Computed values

compound & space group & system & theory & remark & result & experimental value \\
\hline
Sc$_{9}$Ni$_{2}$Pd & No. 71 & - & DFT (LDA) & - & density of states within about 0.4 eV of the Fermi level 1.138 states/eV per atom & - \\
Ti6Nb2MoNi3 & Cmmm & - & DFT (LDA) & - & density of states within about 0.4 eV of the Fermi level 1.112 states/eV per atom & - \\
Zr2AlC & R3m & - & TASK & - & density of states within about 0.4 eV of the Fermi level 0.338 states/eV per atom & - \\
body-centered cubic vanadium metal & - & - & revTPSS & - & density of states within about 0.4 eV of the Fermi level 1.643 states/eV per atom; Drude plasma energy (mean over directions) 8.305 eV; resistivity times mean free path, ρλ (mean over directions) 3.422 10⁻¹⁶ Ω m² & plasma energy = 4.9 eV (295 K, Drude fit) \\
SnCSi$_{3}$ & No. 8 & - & LAK & - & density of states within about 0.4 eV of the Fermi level 0.087 states/eV per atom & - \\
GaAl5N5P & P3m1 & +3% biaxial strain in the (0001) plane & vdW-DF-cx & - & density of states within about 0.4 eV of the Fermi level 0.045 states/eV per atom & - \\
ScAl2 & P63/mmc & - & BEEF-vdW & - & density of states within about 0.4 eV of the Fermi level 0.608 states/eV per atom & - \\
Ti$_{3}$Rh$_{3}$Ni$_{2}$B & No. 189 & - & LDA (VWN) & - & density of states within about 0.4 eV of the Fermi level 0.536 states/eV per atom & - \\
La$_{2}$YInN & No. 123 & - & DFT (LDA) & - & density of states within about 0.4 eV of the Fermi level 0.513 states/eV per atom & - \\
CoNiMn$_{2}$ & No. 123 & - & vdW-DF-cx & - & density of states within about 0.4 eV of the Fermi level 0.795 states/eV per atom; spin polarisation near the Fermi level 32.06 %; largest spin moment on one atom 3.277 μB & - \\
ScTiCo$_{2}$ & No. 65 & - & r2SCAN+rVV10 & doubtful & density of states within about 0.4 eV of the Fermi level 0.393 states/eV per atom; spin polarisation near the Fermi level 58.46 %; largest spin moment on one atom 1.248 μB & - \\
Ca$_{3}$Sn$_{2}$Cu$_{2}$As$_{4}$ & No. 164 & - & SCAN & - & density of states within about 0.4 eV of the Fermi level 0.101 states/eV per atom & - \\